Pb4SSeTe2 (C2/m) was studied in GGA-PBE, where its ΔHf equals -0.48 eV/atom.
Ga3AlN3Sb (#156) was studied in MACE-MPA-0 (machine-learned potential) (remark: doubtful: it relaxed to a cell whose proportions differ from the given one's by over 8%), where its Voigt–Reuss–Hill shear modulus equals 38.81 GPa, its Young's modulus E in the Hill approximation equals 102.5 GPa, its stiffness matrix element C11 equals 162.9 GPa, its stiffness matrix element C12 equals 56.70 GPa, its stiffness matrix element C13 equals 68.69 GPa and its stiffness matrix element C33 equals 147.4 GPa.
ordered PbS0.9Se0.1 (#12) was studied in r²SCAN (remark: doubtful), where its CBM effective mass equals 0.17 mₑ.
Within WC, a sheet of CoO2 is found to have an E_vac − EF of 7.75 eV.
Within optB88-vdW, TiSnTe4 (P2/m) is found to have a lowest optical phonon frequency at Γ (imaginary shown as negative) of 42.62 cm-1.
Within MACE-MPA-0+D3(BJ) (machine-learned potential), ordered Hf0.8Zr0.2Se2 (#164) is found to have a lowest optical phonon frequency at Γ (imaginary shown as negative) of 13.12 cm-1.
strontium manganese cobalt arsenide (SrMnCoAs2) (#119) (+1.6% (001) biaxial strain) was studied in LDA, where its mean density of states in a window of roughly ±0.2 eV centred on EF equals 0.557 states/eV per atom.
Within GGA-PBE, W3CrB8 (P3m1) is found to have a mean density of states in a window of roughly ±0.4 eV centred on EF of 0.337 states/eV per atom.
CuAu-ordered GaAlAs2 (P-4m2) was studied in GW (G₀W₀@PBE), where its calculated smallest direct gap equals 1.350 eV.
Within LDA, Cu2PtNi intermetallic (#65) is found to have a calculated bandgap energy of 0.00 eV.
scandium gallium aluminum oxide (Sc2GaAlO6) (#8) (ε_[100] = -1%, uniaxial) was studied in GGA-PBEsol, where its energy relative to the unstrained structure equals 0.433 meV per atom and its σ (uniaxial, tension positive) equals -0.896 GPa.
manganese lead sulfide (MnPbS2) (#12) was studied in GGA-PBE, where its ΔHf equals -0.49 eV/atom.
Within LDA, Ca2Sn2Se3Te3 (#8) is found to have a mean density of states in a window of roughly ±0.2 eV centred on EF of 0.203 states/eV per atom.
Within HSE06@PBE, tungsten molybdenum oxide (W2MoO9) (#164) is found to have a calculated bandgap energy of 1.94 eV.
NiCu5Al2 intermetallic (#166) (-2% (11-20) biaxial strain) was studied in GGA-PBEsol, where its mean density of states in a window of roughly ±0.2 eV centred on EF equals 0.306 states/eV per atom and its mean in-plane stress (negative in compression) equals -6.952 GPa.
SnSiO4 (Cmmm) (+0.75% biaxial strain in the (001) plane) was studied in GGA-PBEsol, where its static relative permittivity equals 13.0.
ruthenium palladium cobalt germanide (RuPdCo2Ge4) (#6) was studied in GGA-PBE, where its magnetization M equals 0.13 μB per atom.
In2GaSb2P (#8) was studied in PET-MAD-S 1.6 (machine-learned potential), where its K0 equals 51 GPa.
Within RPBE, LaAs (lanthanum arsenide) (#194) (B4-type starting model) is found to have a V/N of 37.2 Å3/atom. As measured, LaAs (Fm-3m) has a volume of 28.72 Å³/atom (diffraction).
ordered Ge0.375Si0.625 (#8) was studied in r²SCAN (remark: without LO-TO splitting), where its highest Γ-point phonon frequency equals 496 cm-1.
Within MACE-MPA-0 (machine-learned potential), GaAs (gallium arsenide) (-3% (001) biaxial strain) (remark: without LO-TO splitting) is found to have a highest Γ-point phonon frequency of 258 cm-1. As measured, unstrained GaAs (F-43m) has a highest zone-centre phonon of 269 cm⁻¹ (far-infrared ellipsometry).
TiCuAl intermetallic (#107) was studied in r²SCAN, where its calculated bandgap energy equals 0.00 eV.
Hf2Zr2AuCu (C2/m) (-3% biaxial strain in the (010) plane) was studied in PET-OMat-S (machine-learned potential), where its V/N equals 19.5 Å3/atom.
Within rigid-ion Morse (force field), tetragonal BTO (+1% equibiaxial strain in (100), other strain components zero) (remark: doubtful) is found to have an energy relative to the unstrained structure of 2.772 meV per atom and a mean in-plane stress (negative in compression) of 3.366 GPa.
Within PBE+D3(BJ), SnTi3N4Cl4 (#35) (remark: doubtful) is found to have a reciprocal of the direction-averaged inverse hole effective mass of 0.528 mₑ.
sodium cobalt tin oxide (Na2CoSnO4) (#12) (+2% equibiaxial strain in (001), other strain components zero) was studied in r²SCAN, where its maximum local spin moment equals 2.584 μB, its energy relative to the unstrained structure equals 6.953 meV per atom and its mean in-plane stress (negative in compression) equals 4.729 GPa.
ordered Mg0.5Zn0.5O (#123) was studied in GGA-PBEsol, where its length of lattice vector a equals 3.004 Å, its cell length c equals 4.238 Å, its D_calc equals 5.283 g/cm³, its average nearest-neighbor distance equals 2.119 Å, its distance from zinc to the closest atom in its first coordination shell equals 2.119 Å and its longest Zn bond length in the first coordination shell equals 2.124 Å.
CSiO4 (#216) was studied in AM05 (remark: doubtful), where its reciprocal of the direction-averaged inverse hole effective mass equals 1.401 mₑ.
AlSb2PTe5 (#164) (P-3m1 ordering, 33% unlike pairs) was studied in LDA, where its mean density of states in a window of roughly ±0.4 eV centred on EF equals 0.385 states/eV per atom.
PbSi5N8 (#6) was studied in HSE06@PBE, where its calculated smallest direct gap equals 3.115 eV.
MgZn2O3 (P3m1) (at 12 GPa) was studied in rev-vdW-DF2, where its calculated bandgap energy equals 1.39 eV. Experiment gives MgZn2O3 (alloy, P63mc) a band gap of 3.99 eV (film, optical transmission).
ordered In0.4Ga0.6N (#5) was studied in LDA, where its CBM effective mass equals 0.08 mₑ.